Computed values

Q: What does WC give for trigonal AuGeBi (#156)?
A: The mean atomic volume is 23.5 Å^3/atom.

Q: What does HSE give for SnCSi6 (Cm)?
A: The mean atomic volume is 18.7 Å^3/atom.

Q: What does GGA-PBEsol give for famatinite Cu3SbS4?
A: The mean atomic volume is 19.0 Å^3/atom.
Experimentally, Cu3SbS4 (I-42m) has a volume of 19.55 Å³/atom (diffraction).

Task: estimate the r²SCAN+D3(BJ) result for monoclinic BF2 (#14) (under an applied pressure of 4 GPa).
Answer: mean atomic volume 10.8 Å^3/atom
Experimentally, BF2 (P21/c) at ambient pressure has a volume of 14.07 Å³/atom (diffraction).

Q: What does HSE06+D3(BJ) give for trigonal TiPtS2Se2 (#156) (-1% uniaxial strain parallel to [1-100])?
A: The mean atomic volume is 19.2 Å^3/atom.

Task: estimate the PET-OMat-S (machine-learned potential) result for tetragonal CoPtSi4 (#123).
Answer: mean atomic volume 14.4 Å^3/atom

Q: What does HISS give for monoclinic MgCdZn2Se2S2 (#5) (under biaxial strain of -2.25% in the (001) plane)?
A: The mean atomic volume is 22.7 Å^3/atom.

Task: estimate the rVV10 result for AlGaTe3 (P21/m).
Answer: mean atomic volume 32.7 Å^3/atom

Task: estimate the DFT-LDA result for orthorhombic K2NaLiZn2Te4 (#21).
Answer: mean atomic volume 27.6 Å^3/atom

Task: estimate the MS-B86bl result for tetragonal ZrTiAu (#107).
Answer: mean atomic volume 19.0 Å^3/atom

Q: What does HSE give for tetragonal AuBGeO4 (#82)?
A: The mean atomic volume is 12.1 Å^3/atom.

Task: estimate the rVV10 result for trigonal SnBi4Se7 (#164).
Answer: mean atomic volume 29.7 Å^3/atom

Task: estimate the DFT-LDA result for orthorhombic TaNbV2O10 (#38).
Answer: mean atomic volume 15.1 Å^3/atom

Task: estimate the vdW-DF3-opt2 result for Sc3GaInN5 (Imm2).
Answer: mean atomic volume 11.3 Å^3/atom

Q: What does r²SCAN+SOC give for chalcopyrite AuInTe2?
A: The mean atomic volume is 33.2 Å^3/atom.

Q: What does PET-OMat-S (machine-learned potential) give for SrCuBiTe3 (P21/m)?
A: The mean atomic volume is 32.7 Å^3/atom.

Q: What does PET-OMAD-S (machine-learned potential) give for tetragonal Hf5NbAu2 (#115)?
A: The mean atomic volume is 19.3 Å^3/atom.

Task: estimate the r²SCAN+rVV10 result for rhombohedral BSe (#166).
Answer: mean atomic volume 16.3 Å^3/atom

Task: estimate the BLYP result for tetragonal Nb2ReZn (#123).
Answer: mean atomic volume 17.2 Å^3/atom

Task: estimate the GGA-PBEsol result for corundum-type In2S3 (under biaxial strain of -2% in the (11-20) plane).
Answer: mean atomic volume 21.5 Å^3/atom
As measured, unstrained In2S3 (R-3c) has a volume of 21.83 Å³/atom (diffraction).

Task: estimate the HISS result for BaGa2Se2Te2 (Cccm).
Answer: mean atomic volume 32.7 Å^3/atom

Q: What does Stillinger-Weber (force field) give for trigonal Zn2SSe (#156)?
A: The mean atomic volume is 21.4 Å^3/atom.

Q: What does r²SCAN+D3(BJ)-ATM give for triclinic BaSrN2Cl (#2)?
A: The mean atomic volume is 21.4 Å^3/atom.

Task: estimate the GGA-PBEsol result for orthorhombic CuGe2P3 (#44).
Answer: mean atomic volume 19.0 Å^3/atom